* Ba7Bi3O2 (I4/mmm): PBEsol density of states within about 0.4 eV of the Fermi energy 0.449 states/eV per atom
* delafossite ScCuO₂ (No. 166), (112̄0) in-plane biaxial strain of +4.5%: PBEsol V/N 13.3 A^3/atom; vs experimental value: unstrained ScCuO2 (R-3m): volume 12.75 Å³/atom (diffraction)
* CsTlCu₂Cl₄ (No. 23): HSE06 (remark: doubtful: it relaxed to a cell whose proportions differ from the given one's by over 8%) V/N 33.4 A^3/atom
* MnPd3Co3Pt (P4mm): PET-OMat-S (machine-learned potential) C44 89.39 GPa, Hill-averaged Poisson ratio 0.295, aggregate compressional wave velocity VP 4.512 km s⁻¹, aggregate shear-wave velocity VS 2.433 km s⁻¹, elastic Debye temperature θD 338.6 K
* Pd₂CuSn (No. 123): HSE06 C13 136.7 GPa, C33 193.8 GPa, C44 62.52 GPa, Hill-averaged Poisson ratio 0.360, aggregate compressional wave velocity VP 4.437 km s⁻¹, aggregate shear-wave velocity VS 2.075 km s⁻¹
* CuNi5Mn2 (I4/mmm): MACE-MPA-0 (machine-learned potential) softest optical mode frequency at q = 0 (negative if unstable) 104.9 cm^-1
* Al₅SiTe₄ (No. 87): HSE06 V/N 23.0 A^3/atom
* FePt₆Pd (No. 25): EAM (force field) B0 243 GPa